Computed values

Q: What does PBE give for $\mathrm{Ga_{Sn}}$ (next to 6 Se) in a sheet of ordered SnSe$_{1.5}$S$_{0.5}$ (1 in 12) (remark: doubtful)?
A: The total spin magnetic moment of the cell is 1 μB.

Q: What does r²SCAN+D3(BJ) give for a sheet of Sb3GaSe2S2Te2 (remark: doubtful: it includes the strain energy of another functional's geometry)?
A: The mixing enthalpy ΔH$_{mix}$ with respect to Sb$_{3}$GaSe$_{4}$Te$_{2}$ and Sb$_{3}$GaS$_{4}$Te$_{2}$ in the same 2D structure is 14.32 meV/atom.

Q: What does PBE give for AgCuNiSn(110) in F$\bar{4}$3m (6.7 Å film)?
A: The surface energy is 0.9 J m-2.

Q: What does vdW-DF-cx give for the (100) surface of NbCrN in P4/nmm (7.5 Å film) (remark: doubtful: the cells may be in different spin or electronic states, so their differences needn't come from the stated change)?
A: The DOS near E$_{F}$ (about ±0.2 eV) is 0.602 states/eV per atom.

Q: What does PBEsol give for Ta$_{3}$Ge$_{5}$Si(001) in C2 (13.4 Å film)?
A: The surface energy is 2.0 J m-2.

Task: estimate the PBE result for hcp Sr(10$\bar{1}$0) in P6$_{3}$/mmc (7.2 Å film).
Answer: E$_{vac}$ − E$_{F}$ 2.5 eV
When Sr (Fm-3m) is measured, the work function is 2.74 eV (approximate, photoelectric threshold).

Q: What does r²SCAN give for ordered Hf$_{0.125}$Zr$_{0.125}$Ti$_{0.75}$N in P2/m?
A: The calculated E$_{g}$ is 0.0 eV.

Q: What does LDA give for a 2D form of alpha-GeS (2 layers)?
A: The IP is 5.1 eV.
Experiment gives GeS (orthorhombic layered, Pnma) an ionisation energy of 5.74 eV (XPS).

Q: What does LDA give for a sheet of Sn2S3Se in C2/m (1 layer)?
A: The calculated E$_{g}$ is 0.9 eV.

Q: What does PBEsol give for InGaAl6P6As2 in Cm?
A: The reciprocal of the direction-averaged inverse hole effective mass is 0.268 m₀ and the mixing energy relative to GaAl$_{3}$P$_{3}$As and InAl$_{3}$P$_{3}$As in the R3m structure is -1.484 meV/atom.

Task: estimate the HSE06 result for a 2D form of GeCrTe$_{3}$.
Answer: calculated E$_{g}$ 1.0 eV

Q: What does PET-OMAD-S (machine-learned potential) give for $\mathrm{Nb_{Ti}}$ (site 2 of 3) in ordered Zr$_{0.25}$Ti$_{0.75}$Si in Pm (1 in 12)?
A: The energy of substitution is 0.3 eV.